Formula & Space group & System & experiment & Method & Result \\
\hline
InGaAsSb & R3m & - & - & DFT-PBEsol & formation energy -0.17 eV atom⁻¹ \\
Y$_3$Ni$_6$Si$_2$ & Im$\bar{3}$m & uniaxial strain ∥ [111]: -1.2% & - & SevenNet-0 (machine-learned potential) & strain energy 1.070 meV atom⁻¹; applied uniaxial stress (σ > 0 for tension) -1.854 GPa \\
indium(III) oxide & C2/m & under biaxial strain of +2% in the (100) plane & unstrained In2O3 (R-3c): volume 12.61 Å³/atom (diffraction) & DFT-PBEsol & V/N 13.5 Å3/atom \\
MnFeNi$_4$O$_8$ & F$\bar{4}$3m & - & - & DFT-r2SCAN & magnetic moment per atom 1.07 Bohr magnetons per atom \\
AgIn & P3m1 & +0.8% uniaxial strain along [0001] & - & DFT-PBEsol & V/N 20.3 Å3/atom \\
MgCdPI & P3m1 & under biaxial strain of -1% in the (0001) plane & - & PBE+D3(BJ) & min. optical phonon freq. at Γ (imag. as negative) 31.90 cm-1 \\
PbFI & - & 2D sheet & - & DFT-PBEsol & valence band maximum below the vacuum level 6.52 eV \\
SrZnSi$_2$O$_6$ & C2/c & - & - & DFT-PBEsol & calculated energy gap 4.04 eV \\